CoRhBi in Cmcm, #63
functional: r2SCAN+rVV10
mean atomic volume: 17.5 Å³ per atom

Al3NTe3 in P-1, #2
functional: r2SCAN+rVV10
mean atomic volume: 27.1 Å³ per atom

YRuClO6 in Pc, #7
functional: r2SCAN+rVV10
mean atomic volume: 14.6 Å³ per atom

MoBr3 in R-3c
functional: HSE06+D3
mean atomic volume: 25.1 Å³ per atom
experiment: MoBr3 (Pmmn): volume = 28.70 Å³/atom (298 K, diffraction)

SnWSe5 in P1, #1
functional: r2SCAN+rVV10
mean atomic volume: 26.6 Å³ per atom

CoSnSi2 in P2_1/m, #11
functional: r²SCAN
mean atomic volume: 16.7 Å³ per atom

AuPCl in C2/m, #12, treated as non-magnetic
functional: r2SCAN+rVV10
mean atomic volume: 24.4 Å³ per atom

Li3YMn2Zr2N6 in Cm
functional: r²SCAN
mean atomic volume: 11.6 Å³ per atom